Simulation summary

(110)-oriented thortveitite-type In$_{2}$Si$_{2}$O$_{7}$ surface, t$_{film}$ = 5.1 Å | PBE+D3(BJ) | ionization potential 7.38 eV
NaK$_{2}$SbS$_{4}$ in I$\bar{4}$2m, tetragonal | SevenNet-l3i5 (machine-learned potential) | bulk modulus 16 GPa
(001)-oriented orthorhombic Bi$_{2}$Se$_{3}$ surface in Pnma, orthorhombic, t$_{film}$ = 11.4 Å | HSE06@PBE | ionization potential 5.93 eV
Ga$_{6}$SeS$_{5}$, ultrathin sheet | DFT-LDA | lattice constant a 3.590 Å | lattice constant b 18.64 Å | height between the outermost atoms 4.733 Å
(110)-oriented AlAs surface, t$_{film}$ = 18.1 Å | PBE+D3 (remark: doubtful: it includes the strain energy of another functional's geometry) | surface energy 0.95 J/m2
Se in P3$_{1}$21, trigonal | PBEsol0 | theoretical widest gap near the Fermi level 1.728 eV | theoretical gap between filled and empty levels 1.728 eV [expt.: band gap 1.8 eV (0 K)]
Si2C3 in C2/m, (001) surface, 8.4 Å film | DFT-LDA (remark: doubtful: it includes the strain energy of another functional's geometry) | surface energy 1.76 J/m2
ZrHfS2Se2 in P-3m1, As substituting for S, 1 in 8 | PBE+D3(BJ) | substitution energy 2.53 eV
(11$\bar{2}$0)-oriented CuIr surface in R$\bar{3}$m, rhombohedral, t$_{film}$ = 5.3 Å | vdW-DF-cx | work function 4.95 eV
orthorhombic GeSe, ultrathin sheet, 3L | rev-vdW-DF2 | ionization potential 4.71 eV [expt.: GeSe (orthorhombic (GeS-type, Pnma)): ionisation energy 5.47 eV (photoemission)]
MoNb$_{2}$TiN$_{4}$ in P$\bar{3}$m1, trigonal, point defect $\mathrm{C_{N}}$ (next to 3 Mo and 3 Nb), dopant: C, 25% | GGA-PBEsol | lattice constant a 2.925 Å | lattice constant c 11.16 Å | mean distance from the doped site to its 6 nearest neighbours 2.202 Å | change in volume per atom 1.463 %
(110)-oriented Cr$_{2}$Nb$_{2}$CN surface in P4mm, tetragonal, t$_{film}$ = 8.6 Å | SevenNet-0 (machine-learned potential) | surface energy 1.96 J/m2
ZrBaTe$_{6}$ in Amm2, orthorhombic, ultrathin sheet, layer number N = 1 | vdW-DF-cx (remark: doubtful) | work function 4.52 eV
(010)-oriented TaLuO$_{4}$ surface in Pc, monoclinic, t$_{film}$ = 5.0 Å | r2SCAN meta-GGA | electron affinity 3.27 eV
TlLi$_{3}$Te$_{3}$ in Pm$\bar{3}$m, cubic, point defect $\mathrm{V_{Tl}}^{0}$, 28-atom simulation cell, with respect to the elemental phases | DFT-LDA (remark: doubtful: it includes the strain energy of another functional's geometry) | formation energy 1.80 eV
Sn$_{3}$MgO$_{4}$ in I4mm, tetragonal, ultrathin sheet, 2L | r2SCAN+D3(BJ) | mean distance to the nearest neighbour 2.068 Å | height between the outermost atoms 6.942 Å | mean spacing of the layers 4.650 Å
ordered Hf$_{0.5}$Zr$_{0.5}$S$_{2}$ in P2/m, monoclinic | r2SCAN+rVV10 | theoretical band gap 1.00 eV
WMoGeSi3 in Amm2, (010) surface, 4.6 Å film | GGA-PBEsol | work function 4.50 eV
(001)-oriented scheelite-type ReAgO$_{4}$ surface, t$_{film}$ = 11.6 Å | rSCAN | theoretical smallest direct gap 2.374 eV
InP in I$\bar{4}$m2, tetragonal, point defect $\mathrm{Sn_{In}}$, doped at 1 in 16, biaxially strained by +2% in the (001) plane | LAK | theoretical widest gap near the Fermi level 1.292 eV | theoretical gap between filled and empty levels 0.000 eV [expt.: InP (phase not stated): band gap 1.35 eV (p-type layer)]
HfC, (001)-oriented slab, approx. thickness 9 Å, Ta instead of the outermost Hf | GGA-PBEsol | density of states within about 0.2 eV of the Fermi level 0.188 states/eV per atom
(11$\bar{2}$0)-oriented Al$_{2}$NP surface in R3m, rhombohedral, t$_{film}$ = 8.6 Å | r2SCAN meta-GGA | theoretical band gap 1.01 eV
(110)-oriented Al$_{2}$CoRh surface in P4/mmm, tetragonal, t$_{film}$ = 6.2 Å | GGA-PBE | work function 4.79 eV
(10$\bar{1}$0)-oriented MoTiN$_{2}$ surface in P$\bar{3}$m1, trigonal, t$_{film}$ = 4.9 Å | DFT-LDA (remark: doubtful: it includes the strain energy of another functional's geometry) | surface energy 2.32 J/m2